## C in Fmmm
LDA results
volume: 9 Å³/atom
lab value: volume = 8.74 Å³/atom (diffraction)

## ordered Sn0.5Si0.25Ge0.25O2 in Immm
PBE results
volume: 11 Å³/atom